{"formula": "NiV2O6", "sg": "P-31m", "xc": "PBE", "average volume per atom [Å^3/atom]": 9.8, "measured": "NiV2O6 (P-1): volume = 10.88 Å³/atom (diffraction)"}
{"formula": "LaIr2Ge2", "sg": "P4/nmm", "xc": "r²SCAN", "density ρ [g/cc]": 11.87, "formation energy with respect to competing phases [meV per atom]": -66, "E_coh per atom [eV atom⁻¹]": 6.06, "N(EF) [per eV per atom]": 0.52}
{"formula": "K2NpO4", "sg": "I4/mmm", "xc": "PBE", "calculated lowest direct bandgap [eV]": 0.69}
{"formula": "ordered GeTe0.5S0.5", "sg": "R3m", "xc": "PBE", "net magnetization [μB/atom]": 0.00}
{"formula": "Cu2PdCl4", "sg": "C2/m", "case": "nonmagnetic calculation", "xc": "HSEsol", "calculated lowest direct bandgap [eV]": 2.60, "density ρ [g/cc]": 3.87}
{"formula": "mercury indium selenide", "sg": "Fd-3m", "xc": "HSE06", "calculated lowest direct bandgap [eV]": 0.64, "measured": "HgIn2Se4 (I-4): band gap = 1.45 eV"}
{"formula": "Gd2Cu4Ga5P9", "sg": "R3m", "xc": "r²SCAN", "heat of formation [eV atom⁻¹]": -0.60}
{"formula": "BaSn3S4", "sg": "R3m", "xc": "r²SCAN+rVV10", "net magnetization [μB/atom]": 0.00}
{"formula": "CrNbO4", "sg": "Cmmm", "xc": "r²SCAN+rVV10", "heat of formation [eV atom⁻¹]": -2.73}
{"formula": "La2FeAlO6", "sg": "P21/c", "case": "transition: Néel", "xc": "r²SCAN linear response", "θCW (linear response) [K]": -649, "energy width of the spin-wave dispersion from a linear-response (LR) calculation [meV]": 79, "linear-response magnon speed [km/s]": 33.2}
{"formula": "FeW2O6", "sg": "P42/mnm", "xc": "HSE06", "calculated band gap Eg [eV]": 1.09}
{"formula": "ordered Be3As1.5P0.5", "sg": "P42/nmc", "xc": "diffusion Monte Carlo on cohesion (with LDA's fixed nodes)", "DMC atomization energy per atom [eV atom⁻¹]": 3.40}
{"formula": "Na3Co(BO3)2", "sg": "P-1", "xc": "r²SCAN", "largest local moment [μ_B]": 2.92, "magnetic polarization J [T]": 0.00, "energy change from FM to the most stable non-FM ordering [meV per magnetic atom]": -25}
{"formula": "CsPbAs", "sg": "C2/m", "xc": "r²SCAN+rVV10", "net magnetization [μB/atom]": 0.00}
{"formula": "chalcopyrite CuBS2", "xc": "a fit to the RPA's screening (on r²SCAN's bands)", "screening wave vector [Å⁻¹]": 1.39}
{"formula": "Li2Mn2O3", "sg": "I4/mmm", "xc": "r²SCAN", "remark": "the magnetic order is undecided", "net magnetization [μB/atom]": 0.00}
{"formula": "trinickel silicide", "sg": "I4/mmm", "xc": "r²SCAN", "mismatch between the occupied parts of the Ni d band and the palladium d band [eV]": 0.31}
{"formula": "Na4SnSe4", "sg": "P-421c", "xc": "r²SCAN", "calculated band gap Eg [eV]": 2.02, "measured": "Na4SnSe4 (tetragonal): band gap = 2.17 eV (single crystal)"}
{"formula": "KNbSe3", "sg": "Cmc21", "xc": "r²SCAN+rVV10", "density ρ [g/cc]": 4.50, "E_coh per atom [eV atom⁻¹]": 4.25, "N(EF) [per eV per atom]": 0.102}
{"formula": "RbAuS", "sg": "C2/c", "xc": "r²SCAN+rVV10", "average volume per atom [Å^3/atom]": 33.6, "measured": "RbAuS (Cmcm): volume = 29.63 Å³/atom (diffraction)"}
{"formula": "RbLuF4", "sg": "P4/mmm", "xc": "HSE06", "net magnetization [μB/atom]": 0.00}
{"formula": "Lu2Po2Te", "sg": "R-3m", "xc": "r²SCAN", "r2SCAN-calculated ε_inf": 10.49}
{"formula": "MnFe2Al5", "sg": "I4/mmm", "xc": "r²SCAN", "average volume per atom [Å^3/atom]": 13.5}
{"formula": "HfTi2O6", "sg": "P-31m", "xc": "PBEsol, harmonic", "softest optical mode frequency at q = 0 in GGA-PBEsol (negative if unstable) [cm⁻¹]": -30, "PBEsol maximum zone-center phonon frequency without the nonanalytic term [cm⁻¹]": 758, "min ωph(q) over cell-doubling q (PBEsol, < 0 if imaginary) [cm⁻¹]": 34, "most negative imaginary-mode wavenumber calculated with the PBEsol functional (0 if none) [cm⁻¹]": -30, "maximum phonon frequency (PBEsol) [cm⁻¹]": 771}
{"formula": "K2NaInAs2", "sg": "Ibam", "xc": "r²SCAN+rVV10", "density ρ [g/cc]": 3.53, "formation energy with respect to competing phases [meV per atom]": 8, "E_coh per atom [eV atom⁻¹]": 2.61, "measured": "K2NaInAs2 (orthorhombic): density = 3.461 g/cm³ (calculated from X-ray cell)"}
{"formula": "Ca5B3C3N3", "sg": "R3m", "xc": "r²SCAN+rVV10", "largest local moment [μ_B]": 0.16, "magnetic polarization J [T]": 0.11, "magnitude of the spin polarisation P at the Fermi energy [%]": 85, "energy change from FM to the most stable non-FM ordering [meV per magnetic atom]": 34}
{"formula": "GdNb5Os4", "sg": "P4/m", "xc": "r²SCAN", "density ρ [g/cc]": 13.43, "formation energy with respect to competing phases [meV per atom]": 86, "E_coh per atom [eV atom⁻¹]": 7.07, "N(EF) [per eV per atom]": 0.38}
{"formula": "Hf2Co7", "sg": "Fmmm", "xc": "r²SCAN", "average volume per atom [Å^3/atom]": 12.8}
{"formula": "CoV2Cl6", "sg": "Pnn2", "xc": "r²SCAN+U+rVV10", "density ρ [g/cc]": 3.28, "formation energy with respect to competing phases [meV per atom]": 67}
{"formula": "YPtSn", "sg": "F-43m", "xc": "PBE", "heat of formation [eV atom⁻¹]": -1.03}
{"formula": "TlLuS2", "sg": "R-3m", "xc": "G0W0 from r²SCAN (with r²SCAN's spin-orbit coupling added)", "calculated smallest direct gap from G0W0 with spin-orbit coupling [eV]": 3.43, "calculated offset of the smallest direct gap above the band gap in G0W0 with SOC [eV]": 1.49}
{"formula": "HfAuCd", "sg": "P-62m", "xc": "r²SCAN", "average volume per atom [Å^3/atom]": 19.5}